Computed values

With HSEsol, we obtain for ordered HgGeP₁.₅Sb₀.₅ [C2] a volume of 23.6 Å³/atom. Calculations on CuZnSn₂Sb₄ [I-4] (pressurized to 4.5 GPa) with GAM yield a volume of 30.3 Å³/atom. With r2SCAN, we obtain for VCuAl [P4/nmm] a volume of 13.2 Å³/atom. With PET-OMat-S (machine-learned potential), we obtain for Ag₂CdTiTe₄ [I-42m] a volume of 33.2 Å³/atom. With MACE-MPA-0 (machine-learned potential), we obtain for Ta₂Se₃ [P2₁/m] a volume of 20.6 Å³/atom. When SrCl2 (Fm-3m) is measured, the volume is 28.23 Å³/atom (diffraction). Calculations on fluorite-type SrCl₂ [Fm-3m] with PBEsol+D3(BJ) yield a volume of 26.6 Å³/atom. Calculations on FrLi₃S₂ [P-3m1] ((10-10)-plane biaxial strain: -1%) with PET-MAD-S 1.6 (machine-learned potential) yield a volume of 33.1 Å³/atom. Calculations on Pt₄AgTiCu₄ [Pmmm] with r2SCAN yield a volume of 14.0 Å³/atom. In experiments on HgTe (F-43m), the volume is 33.85 Å³/atom (diffraction). Calculations on HgTe [F-43m] with PET-MAD-S 1.6 (machine-learned potential) yield a volume of 35.6 Å³/atom. Experimentally, unstrained Ta2C (P-3m1) has a volume of 13.77 Å³/atom (293 K, diffraction). Calculations on alpha-Ta2C [P-3m1] (+1.6% biaxial strain in the (11-20) plane) with PBEsol yield a volume of 13.9 Å³/atom. With HISS, we obtain for MnHgCl₂ [C2/m] a volume of 30.5 Å³/atom. Experimentally, KAuTe (P63/mmc) has a volume of 30.36 Å³/atom (diffraction). With optB88-vdW, we obtain for KAuTe [F-43m] a volume of 30.6 Å³/atom. With LDA, we obtain for ordered Mg₀.₂₅Cd₀.₅Hg₀.₂₅Te [I-42m] a volume of 32.8 Å³/atom. Calculations on Ca₂MnO₃ [Immm] with BEEF-vdW yield a volume of 13.2 Å³/atom. Calculations on BaMn2BiAs [I4mm] with PBEsol (remark: not the ground state) yield a volume of 22.2 Å³/atom. Calculations on TiPdAu [I4mm] (-1% biaxial strain in the (110) plane) with MS0 yield a volume of 15.5 Å³/atom. With AM05, we obtain for Ti₂VSi₂ [P4/mbm] a volume of 14.1 Å³/atom. With HSE06, we obtain for ordered Zn₁.₅Cd₀.₅OS [C2] ((001)-plane biaxial strain: +1%) a volume of 16.7 Å³/atom. Measurements on KBH4 (P42/nmc) find a volume of 12.01 Å³/atom (diffraction). With PBEsol, we obtain for cubic KBH₄ [F-43m] a volume of 11.7 Å³/atom. Calculations on AgGa₂Ge [P4/mmm] with HSE06 yield a volume of 18.4 Å³/atom. Calculations on BeCu₂Br₄ [I-42m] with MACE-MPA-0 (machine-learned potential) yield a volume of 25.2 Å³/atom. Calculations on ordered TiTaSi₀.₂₅Ge₀.₇₅ [Amm2] ((100)-plane biaxial strain: -2.4%) with HSE06 yield a volume of 16.2 Å³/atom. With r2SCAN, we obtain for Na2PbSnCl6 [R3] a volume of 28.7 Å³/atom. Calculations on YOI [R-3m] with HSE06+D3 yield a volume of 23.6 Å³/atom.